First-principles data

Task: estimate the r2SCAN result for La₃TlO (space group Pm3̄m, no. 221).
Answer: volumetric mass density 8.06 g/cm^3, decomposition energy (negative if stable) -44 meV/atom, cohesive energy per atom 4.88 eV atom⁻¹ and total DOS at the Fermi energy 0.58 per eV per atom

Task: estimate the derived from AMSET without the carriers' screening of phonons (r2SCAN's bands fitted to HSE06's, with spin-orbit coupling), and from the phonons' Boltzmann equation (r2SCAN) result for GeSiO4 (space group P3121) (temperature: 300).
Answer: ZT_max (n-type, T = 600 K, κph scaled from 300 K) 0.0401

Q: What does Eliashberg theory (on r2SCAN's linear response, with PBEsol's spin-orbit correction) give for ThRe2Al2B (space group P4/mmm)?
A: The electronic heat capacity coefficient calculated with r2SCAN, after any correction for spin-orbit interaction is 10.18 mJ/(mol K²), the Tc (anisotropic Eliashberg, r2SCAN, any SOC correction included) is 0.0 K, the electron-phonon coupling constant λ is 0.38, the isotropic Eliashberg Tc is 0.0 K, the electron–phonon coupling constant times mean square phonon energy (r2SCAN, including any spin–orbit correction) is 286 meV² and the α²F-weighted log-average phonon energy from r2SCAN, including any correction for SOC is 15.4 meV.

Q: What does r2SCAN give for IrSi₂ (space group Fm3̄m, no. 225)?
A: The B0 is 199 GPa.

Task: estimate the Boltzmann equation in the hybrid HSE06 result for ordered Mg₀.₆Hg₀.₄Se (space group I4̄m2, no. 119).
Answer: wave-like tunneling fraction of κL at 300 K from the Boltzmann transport equation with HSE06 6.00 %, ratio of κL along the most conductive direction to that along the least conductive at 300 K (Boltzmann transport, HSE06) 2.26, lattice thermal conductivity along the least conductive direction at 300 K (BTE, HSE06) 1.00 W m-1 K-1, average fractional linewidth Γ/ω at T = 300 K from the HSE06 phonon BTE 3.30 % and orientation-averaged phonon thermal conductivity at 300 K calculated with the HSE06 hybrid functional 1.84 W m-1 K-1

Q: What does r2SCAN+rVV10 give for the (010) surface of NiIn4Sn4 (space group Cmmm) (no spin)?
A: The surface energy γ is 0.43 J m-2.

Task: estimate the r2SCAN result for Hf6C5 (space group C2/m).
Answer: r2SCAN plasma frequency 3.83 eV, electrical resistivity of a square nanowire 8 nm wide at 300 K (r2SCAN) 29.6 μΩ·cm, phonon-limited resistivity at 77 K from the Ziman formula (r2SCAN) 1.58 μΩ·cm, Drude relaxation time at 300 K (r2SCAN) 19.4 fs, r2SCAN phonon-limited TCR at 300 K 0.482 % per K and ratio of the resistivity along the least conductive direction to that along the most conductive 1.44

Task: estimate the r2SCAN result for Mg₂V₄O₉ (space group C2/c, no. 15).
Answer: shear elastic modulus 92 GPa and elastic modulus 238 GPa

Q: What does r2SCAN give for the CuZn₂InS₄ (1 1 0) surface (space group Pmn2₁, no. 31)?
A: The surface energy γ is 0.40 J m-2.

Task: estimate the HSE06 result for ScVO2(SeO3)2 (space group P21/c).
Answer: calculated band gap 4.07 eV

Q: What does r2SCAN+rVV10 give for Tl₆TeO₁₂ (space group R3̄, no. 148)?
A: The E_form is -0.96 eV atom⁻¹.

Task: estimate the r2SCAN+rVV10 result for Ag₂HgSnTe₃S (space group Cm, no. 8).
Answer: shear elastic modulus 13 GPa and elastic modulus 34 GPa

Task: estimate the Boltzmann equation in PET-MAD, on a structure that the potential relaxed and DFT didn't, with Sr's mass set to 40.1 result for Sr₃Ga₂Ge₄O₁₄ (space group P321, no. 150) (temperature: 300, mass of: Sr, mass: 40.1).
Answer: average κL at 300 K (MLIP, BTE, one element's mass modified) 2.85 W m-1 K-1, largest eigenvalue of the κl tensor at 300 K (Peierls–Boltzmann equation, machine-learned force field, mass of one species rescaled) 3.41 W m-1 K-1, smallest principal value of the MLIP-based BTE lattice thermal conductivity tensor at 300 K with the mass of one element artificially altered 2.58 W m-1 K-1, lattice thermal conductivity anisotropy ratio κ_max/κ_min at 300 K (BTE, machine-learned potential, one element's mass changed) 1.32, MLIP-BTE mean phonon thermal conductivity κph at 300 K with no isotopic disorder and the atomic mass of one element replaced 2.89 W m-1 K-1 and average phonon linewidth-to-frequency ratio at 300 K from the Boltzmann transport equation using a machine-learned potential with the mass of one element altered 2.17 %

Task: estimate the HSE06 result for K2Al2Sb2O7 (space group P-3m1).
Answer: mean atomic volume 17.4 A^3/atom
Experimentally, it has a volume of 17.00 Å³/atom (293 K, diffraction).

Task: estimate the r2SCAN result for the Zr₅N₂ (1 1 1̄) surface (space group C2/c, no. 15).
Answer: E_vac − EF 3.19 eV

Task: estimate the r2SCAN, harmonic result for cubic BaSnO₃ (space group Pm3̄m, no. 221).
Answer: min. optical phonon freq. at Γ (DFT-r2SCAN, neg. if imag.) 132 cm⁻¹, highest zone-centre mode frequency from r²SCAN, neglecting LO–TO splitting 615 cm⁻¹, lowest r2SCAN vibrational frequency among modes that double the unit cell (negative for an imaginary mode) 77 cm⁻¹, frequency of the most unstable phonon mode from r2SCAN (negative, or 0 if all modes are stable) 0 cm⁻¹, maximum phonon frequency (r2SCAN) 754 cm⁻¹ and first moment of the normalized r2SCAN phonon density of states 291 cm⁻¹
As measured, it has a highest zone-centre phonon of 723 cm⁻¹ (cubic perovskite, single crystal, LO3 mode, flux-grown, far-IR spectroscopy).